First-principles data

FeB-type LaSi; HSE06; lattice constant a 8.460 Å; lattice constant b 4.001 Å; lattice constant c 6.058 Å; vs measured: a = 8.38, b = 3.99, c = 6.02 Å (diffraction, on the paper's own axes)
chalcopyrite AgGaTe2; r2SCAN+D4 (remark: without LO-TO splitting); top optical phonon 204 cm-1
In2 Li2 S6 Si1 (No. 9), based on the r2SCAN crystal structure; HSE06; calculated least direct gap 3.26 eV; vs measured: band gap = 3.61 eV
tetragonal BaTiO3; r2SCAN; energy of formation -3.41 eV/atom; vs measured: formation enthalpy = -1659.8 kJ/mol (298 K)